DFT results

crystal	symmetry	expt.	functional	V/N [Å³ per atom]
HfCuIn intermetallic	No. 189	-	DFT-r2SCAN	18
Hg<sub>2</sub>Cd<sub>4</sub>S<sub>5</sub>Se	No. 156	-	DFT-r2SCAN	26
Nb<sub>2</sub>HfSi<sub>2</sub>C<sub>5</sub>	No. 160	-	PET-OMAD-S (machine-learned potential)	13
PdSn<sub>3</sub> intermetallic	No. 59	PdSn3 (Cmce): volume 22.45 Å³/atom (diffraction)	DFT-r2SCAN	23